Calculated properties

optB86b-vdW gives KLaSn₂O₆ in #123 an electron effective mass of 0.22 m0.
MACE-MPA-0 (machine-learned potential) gives TaSiC2 in P3m1 (remark: without LO-TO splitting) a maximum zone-center phonon frequency (no LO-TO splitting) of 988 1/cm.
PBE+D3(BJ) predicts that CdSnO2 in P4mm has a formation energy per atom of -1.02 eV per atom.
PET-OMat-S (machine-learned potential) gives Cd₃ZnS₃Se in #46 a formation energy per atom of -0.66 eV per atom.
rVV10 predicts that zincblende gallium mononitride in #216 has an average volume per atom of 12.0 Å³ per atom. In the lab, GaN (P63mc) shows a volume of 11.52 Å³/atom (diffraction).
PET-OMAD-S (machine-learned potential) gives Si8C7Ge in Pm a Hill shear modulus of 140.2 GPa and a Hill-averaged Young's modulus of 335.4 GPa.
DFT (LDA) predicts that CaZnF4 in P4/mmm has a formation energy per atom of -3.25 eV per atom.
DFT-PBEsol gives CdZnSe₂ in #156 an average volume per atom of 25.2 Å³ per atom.
LAK predicts that Na₂Bi₂Se₃S in #44 (remark: doubtful: it includes the strain energy of another functional's geometry) has a formation energy per atom of -0.74 eV per atom.
DFT-r2SCAN predicts that yttrium(III) nitride in #194 (started as wurtzite) (remark: doubtful: it includes the strain energy of another functional's geometry) has a ΔE relative to the B1 phase of 105.7 meV atom⁻¹.
DFT-PBE predicts that Au₂Cu in #164 (-0.75% biaxial strain in the (0001) plane) (remark: doubtful) has a strain along the (0001) plane normal of 0.880 %.
DFT-PBEsol predicts that LuBa₂Cu₃O₆ in #123 (-2% biaxial strain in the (110) plane) has a density of states within about 0.4 eV of the Fermi energy of 0.335 states/eV per atom, an E_strain of 6.955 meV atom⁻¹ and an average in-plane stress (σxx + σyy)/2 (tensile > 0) of -4.188 GPa.
DFT-PBEsol predicts that InAlN₂ in #122 (+3.6% biaxial strain in the (001) plane) has an E_strain of 18.15 meV atom⁻¹ and an average in-plane stress (σxx + σyy)/2 (tensile > 0) of 6.149 GPa.
DFT-PBEsol gives Ga₃V₃N₈ in #174 (+3% uniaxial strain along [0001], other dimensions held) an average distance from each atom to its closest neighbor of 1.800 Å, a minimum distance from N to its nearest neighbors of 1.736 Å and a maximum first-shell bond length around nitrogen of 2.003 Å.
DFT-PBE predicts that MnFe₂Pt in #25 (+1% biaxial strain in the (100) plane) has a cell parameter a of 3.046 Å, a unit-cell parameter b of 4.202 Å, a unit-cell parameter c of 8.424 Å, a density of 11.14 g cm⁻³, an average distance from each atom to its closest neighbor of 2.566 Å and a minimum distance from Fe to its nearest neighbors of 2.514 Å.
GW (G₀W₀@PBE) predicts that trigonal trimagnesium diarsenide (+1% biaxial strain in the (10-10) plane) has a calculated direct band gap of 1.626 eV. Measurements on unstrained Mg3As2 (cubic, Ia-3) find a band gap of 2.6 eV.
DFT (LDA) gives Al₁₂P₆BiSb₄As in #8 an electron effective mass of 0.15 m0.
DFT-PBE gives Cd₂SeTe in #156 (remark: doubtful: it includes the strain energy of another functional's geometry) a total energy with respect to the R3m structure of 2.58 meV atom⁻¹.
PBE+D3(BJ) gives Al₂B₄N₅Sb in #38 a calculated direct band gap of 0.625 eV.
DFT (LDA) predicts that TaMoCSn in Pmm2 (remark: doubtful: it includes the strain energy of another functional's geometry) has a formation energy per atom of 0.86 eV per atom.
DFT-PBEsol gives NiSnAs2 in R3m (+2% uniaxial strain along [11-20]) a density of states within about 0.2 eV of the Fermi energy of 0.638 states/eV per atom and a Fermi-surface average of vF of 5.110 10⁵ m/s.
WC gives CdCuGeSiO₆ in #146 a magnetic moment of 0.10 μB per atom.
WC predicts that beta-lithium aluminide has a density of states within about 0.2 eV of the Fermi energy of 0.193 states/eV per atom and a Fermi-surface average of vF of 5.358 10⁵ m/s.
MACE-MPA-0 (machine-learned potential) gives FeCo₂Si in #225 (+1% biaxial strain in the (001) plane) an average volume per atom of 11.1 Å³ per atom.